A freestanding sheet of monoclinic SnPbO2 [No. 11] (2 layers) was studied in r2SCAN+rVV10, where its calculated smallest direct gap equals 2.339 eV.
Within HSE06@PBE, a freestanding sheet of monoclinic GaTe (2 layers) is found to have a calculated smallest direct gap of 1.841 eV. In experiments on GaTe (C2/m), the band gap is 1.67 eV (nanostructure, 4 layers, room-temperature photoluminescence peak).
Within PBE+D3, monoclinic BiSb3Se3Te3 [No. 8] is found to have a calculated smallest direct gap of 0.168 eV.
The (001) surface plane of orthorhombic CsCNO [No. 62] (11.2 Å film) was studied in PBEsol, where its calculated smallest direct gap equals 4.473 eV.
tetragonal CaLi2SiO4 [No. 121] was studied in PBEsol, where its calculated smallest direct gap equals 5.816 eV.
Within HSE06@PBE, the (11-20) surface of CuPt-ordered InGaP2 [R3m] (6.1 Å film) is found to have a calculated smallest direct gap of 1.417 eV. When bulk Ga0.5In0.5P (CuPt-ordered, R3m) is measured, the band gap is 1.85 eV (298 K, ordered alloy, smallest gap observed).
wurtzite ZnS [P63mc] was studied in HSE06@PBE, where its calculated smallest direct gap equals 3.378 eV. In the lab, ZnS (P63mc) shows a band gap of 3.91 eV (2H, 2 K, gap at Gamma).
Within HSE06@PBE, CsBrF [I4/mmm] is found to have a calculated smallest direct gap of 3.865 eV.